DFT results

formula	symmetry	case	experiment	method	remark	result
Nb2CN	Pm, No. 6	O atom occupying a C lattice site (site 1 of 3), 1 in every 6 substituted	-	DFT-PBEsol	-	a-axis lattice constant 4.433 Å; cell length b 4.400 Å; unit cell dimension c 7.023 Å; ⟨d_NN⟩ (dopant site, 6-fold coordination) 2.344 Å; atomic volume change ΔΩ/Ω_0 0.456 %
wurtzite MgTe (11-20)	-	6.8 Å thin film	-	DFT (LDA)	-	valence band maximum below the vacuum level 6.1 eV
AlInGaPSb2	P21, No. 4	-	-	HSE06@PBE	-	calculated maximum gap around the Fermi energy 0.801 eV; calculated energy separation between the highest filled and lowest empty states 0.801 eV
Cs4IBr3	Pm-3m, No. 221	-	-	DFT-PBEsol	-	average volume per atom 49 Å3/atom
NaAg2	P6/mmm, No. 191	In atom occupying an Ag lattice site, 1 in every 18 substituted	-	optB86b-vdW	doubtful: it includes the strain energy of another functional's geometry	substitutional energy -0.3 eV
GeSi2	P3m1	(11-20) surface, 5.9 Å film, hydrogen-capped	-	DFT-PBEsol	-	calculated smallest direct gap 1.481 eV
hcp Hf	P63/mmc	(10-10) surface, 16.4 Å film	-	PET-OMAD-S (machine-learned potential)	-	surface energy per unit area 1.8 J m-2
PdPt2Ni (110)	Pmmm, No. 47	8.9 Å thin film	-	DFT-PBE	-	net spin moment 0.4 μ_B/atom
MgCdSSe (11-20)	P3m1, No. 156	6.3 Å thin film	-	DFT (r2SCAN)	-	valence band maximum below the vacuum level 6.4 eV
NiSi2 (111)	Fm-3m, No. 225	12.5 Å thin film	-	LDA (VWN)	doubtful: it includes the strain energy of another functional's geometry	surface energy per unit area 1.3 J m-2
Cd2SeTe (11-20)	P3m1, No. 156	4.4 Å thin film	-	HSE06@PBE	-	conduction band minimum below the vacuum level 3.3 eV
rutile HfO2	P42/mnm, No. 136	-	HfO2 (P21/c): volume 11.53 Å³/atom (diffraction)	DFT-PBE	-	average volume per atom 12 Å3/atom
RhO2	P42/mnm	-	-	optB88-vdW	-	electronic DOS in a window of about ±0.4 eV centered on the Fermi energy 0.577 states/eV per atom
WTe2	Pmn21, No. 31	sheet, 1-layer	-	PBE+D3(BJ)	-	electronic DOS in a window of about ±0.2 eV centered on the Fermi energy 0.174 states/eV per atom
MoWSi4	Cmmm	neutral Mo-on-W antisite, 36-atom cell, from the pure elements	-	DFT-PBEsol	-	ΔE_f -0.5 eV
rutile TiO2	P42/mnm, No. 136	Ta atom occupying a Ti lattice site, 25% Ta-doped, under -1% (001) epitaxial strain	-	DFT-PBEsol	-	a-axis lattice constant 4.548 Å; unit cell dimension c 3.022 Å; ⟨d_NN⟩ (dopant site, 6-fold coordination) 1.974 Å; atomic volume change ΔΩ/Ω_0 2.183 %
NaCl-type SrS (110)	-	12.8 Å thin film	bulk SrS (Fm-3m): band gap 4.1 eV	DFT-PBE	-	calculated band-gap energy 2.2 eV
fcc In (001)	-	14.4 Å thin film	In (I4/mmm): mean surface energy 0.63 J/m² (generally measured just below melting point)	DFT (r2SCAN)	doubtful: it includes the strain energy of another functional's geometry	surface energy per unit area 0.4 J m-2
PtInGa (110)	F-43m, No. 216	10.9 Å thin film	-	DFT-PBEsol	-	workfunction 4.5 eV
As2Se3	-	neutral Se on the As site (6-fold site) in a sheet, 30-atom cell, As-rich growth conditions	-	DFT-PBE	doubtful	ΔE_f 1.4 eV
GaTeCl	Pnnm, No. 58	sheet, 1-layer	-	r2SCAN+D3(BJ)-ATM	-	cleavage energy 0.2 J m-2
MoSTe	R3m, No. 160	-	-	DFT (LDA)	-	calculated smallest direct gap 1.548 eV
HfTiZr2Si4O16	C2, No. 5	-	-	DFT-PBE	-	B_0 216 GPa
Mg6HgSn	P4/mmm	neutral Hg vacancy, 32-atom cell	-	BLYP	-	electronic DOS in a window of about ±0.4 eV centered on the Fermi energy 0.384 states/eV per atom